Simulation summary

Calculations on TiMo₂C₂ (Pbcn) with PBEsol yield a magnetic moment of 0.00 μB/atom.

Calculations on NaPtAs (P6₃/mcm) with r2SCAN yield a magnetic moment of 0.00 μB/atom.

With PBE, we obtain for Ti₂Cu (I4/mcm) a magnetic moment of 0.00 μB/atom.

Calculations on Li₆BN₃ (R3̄) with r2SCAN yield a magnetic moment of 0.00 μB/atom.

With r2SCAN, we obtain for CaMnNi₄ (F4̄3m) a magnetic moment of 1.07 μB/atom.

With PBE, we obtain for WOsIr (Pnma) a magnetic moment of 0.00 μB/atom.

Calculations on YF3 (Pm-3m) with r²SCAN+rVV10 yield a magnetic moment of 0.00 μB/atom.

With r2SCAN, we obtain for EuZnGe (P6₃/mmc) a magnetic moment of 2.34 μB/atom. In the lab, EuZnGe (P63/mmc) shows a saturation moment per atom of 2.333 μB (hexagonal ZrBeSi-type, single crystal, in a saturating field, 1.8 K, SQUID magnetometry).